First-principles data

Q: What does DFT-PBEsol give for NbRhCoAg [Pmmm]?
A: The mean atomic volume is 14 Å^3/atom.

Task: estimate the DFT-PBEsol result for InGa4Sb5 [Cm].
Answer: mean atomic volume 30 Å^3/atom

Task: estimate the PBEsol+D3(BJ) result for AlBP2 [R3m].
Answer: mean atomic volume 15 Å^3/atom

Task: estimate the DFT-PBEsol result for Zr2AlC MAX phase.
Answer: mean atomic volume 17 Å^3/atom

Task: estimate the PET-OMat-S (machine-learned potential) result for Ni2AgSn [Fm-3m] (+2.4% biaxial strain in the (111) plane).
Answer: mean atomic volume 15 Å^3/atom

Q: What does DFT-PBE give for Ca4Al6O13 [I-43m]?
A: The mean atomic volume is 15 Å^3/atom.
Measurements on Ca4Al6O13 (I-43m) find a volume of 15.12 Å³/atom (diffraction).

Q: What does DFT-PBE give for LuSbPNF2 [Pm] (+1.6% biaxial strain in the (010) plane)?
A: The mean atomic volume is 19 Å^3/atom.

Task: estimate the DFT-PBEsol result for nickel trialuminide (NiAl3) [R-3m].
Answer: mean atomic volume 14 Å^3/atom